First-principles data

Formula; Symmetry; Case; experiment; Functional; Remark; Result
calcium hexafluorozirconate (CaZrF6); Cmme; neutral Ca antisite on the Zr site (Ca(Zr)), relative to the pure elements, supercell of 32 atoms; -; HSE06; doubtful: it includes the strain energy of another functional's geometry; defect formation enthalpy ΔHf 10.95 eV
CsAsH; C2/m; -; -; WC; -; "theoretical largest energy gap near the Fermi level 0.436 eV; theoretical electronic gap between occupied and empty levels 0.436 eV"
ZrTiSn2Te8; Cm; -; -; mBEEF; doubtful: it includes the strain energy of another functional's geometry; enthalpy of formation -0.51 eV per atom
Hg3STe2; Cmc21; (010) surface, 11.5 Å film; -; r2SCAN; -; electron affinity 4.61 eV
Fe4Co3Ni3; Pm; neutral Ni vacancy (V(Ni)) (next to 4 Co, 6 Fe and 2 Ni), relative to the pure elements, supercell of 40 atoms; -; PBEsol; doubtful; defect formation enthalpy ΔHf 2.14 eV
RuAl2; I4/mmm; -; RuAl2 (Fddd): band gap 0.3 eV (polycrystal, 95% dense, Arrhenius fit of resistivity above 500 K); HSE06; -; "theoretical largest energy gap near the Fermi level 0.443 eV; theoretical electronic gap between occupied and empty levels 0.443 eV"
(110) Fe3CoNi surface; P4mm; 6.9 Å thick layer; -; PBEsol; -; "average nearest-neighbour interatomic distance 2.419 Å; slab thickness d between the centres of the outermost atoms 5.437 Å; shortest nearest-neighbor distance 2.367 Å"
strontium hafnate (SrHfO3); Pnma; In incorporated on the Hf sublattice (In(Hf)), 1 out of 8; -; PBEsol; -; energy of substitution 8.00 eV
TiTaAl4; Cmcm; Sc incorporated on the Ti sublattice (Sc(Ti)), 1 out of 6; -; r2SCAN; -; DOS near EF (about ±0.4 eV) 0.386 states/eV per atom
PtGeSb; P21/c; (010) surface, 9.7 Å film; -; SG4; -; DOS near EF (about ±0.2 eV) 0.473 states/eV per atom
BaAl2S2Se2; Cccm; neutral Se vacancy (V(Se)), cell size N_atoms = 42; -; HSE06; -; "mean outward NN displacement Δr around the defect -0.200 Å; greatest distance moved by any host atom 0.250 Å"
WRuCu2Al6; Amm2; neutral W antisite on the Cu site (W(Cu)) (14-fold site), relative to the pure elements, supercell of 30 atoms; -; PET-MAD-S 1.6 (machine-learned potential); -; defect formation enthalpy ΔHf 0.84 eV
zinc gallate spinel; -; As incorporated on the Ga sublattice (As(Ga)), 1 out of 8; -; PBEsol; -; energy of substitution 3.37 eV
In2GaP3; Pmm2; -; -; PBEsol; -; "theoretical largest energy gap near the Fermi level 0.765 eV; theoretical electronic gap between occupied and empty levels 0.765 eV"
LiAg4Zn4; I4/mmm; -; -; SevenNet-0 (machine-learned potential); -; enthalpy of formation -0.12 eV per atom
Hf3Nb4C2N5; Cm; neutral N vacancy (V(N)) (site 3 of 5), relative to the pure elements, supercell of 42 atoms; -; PBEsol; -; defect formation enthalpy ΔHf 2.83 eV
Si8Ge3Sn5; P1; neutral Si vacancy (V(Si)) (site 1 of 8), cell size N_atoms = 32; -; r2SCAN; -; "mean outward NN displacement Δr around the defect -0.440 Å; greatest distance moved by any host atom 1.868 Å"
scheelite-type lutetium orthovanadate; I41/a; -; -; HSE06; -; enthalpy of formation -3.10 eV per atom
(11-20) corundum-type indium(III) sulfide surface; -; 9.9 Å thick layer; bulk In2S3 (I41/amd): band gap 2.1 eV; optPBE-vdW; -; theoretical energy gap 0.43 eV
hexagonal gallium(III) sulfide; -; Ge incorporated on the S sublattice (Ge(S)) (site 3 of 3), 1 out of 18; undoped Ga2S3 (Cc): band gap 3.2 eV; DD-r2SCANH; -; "theoretical largest energy gap near the Fermi level 2.398 eV; theoretical electronic gap between occupied and empty levels 2.398 eV"
FeSn2; Fmmm; -; FeSn2 (tetragonal, I4/mcm): ordered moment 1.6 μB (for Fe, neutron diffraction); HSEsol; -; "DOS near EF (about ±0.4 eV) 0.286 states/eV per atom; maximum spin magnetic moment on a single atom 2.836 Bohr magnetons"
La12PdAuIn4; P-62m; -; -; HSE06; -; bulk modulus K 38 GPa
Sc3SnO; C2/m; Ti incorporated on the Sn sublattice (Ti(Sn)), 1 out of 6; -; r2SCAN; -; DOS near EF (about ±0.4 eV) 0.773 states/eV per atom
(100) perovskite InCrO3 surface; -; 5.4 Å thick layer; -; HSE06; not the ground state; "average nearest-neighbour interatomic distance 1.941 Å; slab thickness d between the centres of the outermost atoms 4.480 Å; shortest nearest-neighbor distance 1.867 Å"
PtTeSe4; P-1; -; -; PET-OMat-S+D3(BJ) (machine-learned potential); -; "GH 16.20 GPa; aggregate Young's modulus Y (VRH) 43.29 GPa; Poisson's ratio (Hill) 0.336"
4H-SnS2; P63mc; Li substituting for Sn, 1 in 8; -; MS-PBEl; doubtful: it includes the strain energy of another functional's geometry; energy of substitution 2.81 eV
Cu17In2; R-3m; Li incorporated on the Cu sublattice (Li(Cu)) (14-fold site), 1 out of 34; -; r2SCAN+rVV10; -; DOS near EF (about ±0.4 eV) 0.330 states/eV per atom
Pb3SnSe2Te2; P4mm; Ag incorporated on the Sn sublattice (Ag(Sn)), 1 out of 4; -; LDA; doubtful: it includes the strain energy of another functional's geometry; energy of substitution 0.88 eV
TlCu3S2; C2/m; -; formation enthalpy -145.8 kJ/mol (298 K, EMF); PET-MAD-S 1.6 (machine-learned potential); -; enthalpy of formation -0.33 eV per atom
NiAu2In; -; slab model of the (100) surface, approximately 8 Å in thickness, {110}-oriented in the parent tetragonal frame, silver in place of the outermost indium; -; HSEsol; -; theoretical energy gap 0.00 eV
SiGe; Cm; Al substituting for Si (next to 3 Ge and 1 Si), 1 in 18; Si0.5Ge0.5 (alloy, amorphous): optical gap 1.45 eV (film, hydrogenated a-Si,Ge:H, about 50 at.% Ge, glow discharge, Tauc plot); r2SCAN; -; "theoretical largest energy gap near the Fermi level 0.597 eV; theoretical electronic gap between occupied and empty levels 0.000 eV"
Ga2O3; Pbcn; (100) surface, 3.7 Å film; bulk Ga2O3 (β, C2/m): optical gap 4.7 eV (single crystal, (100) face, UV transmission); HISS; -; theoretical energy gap 4.45 eV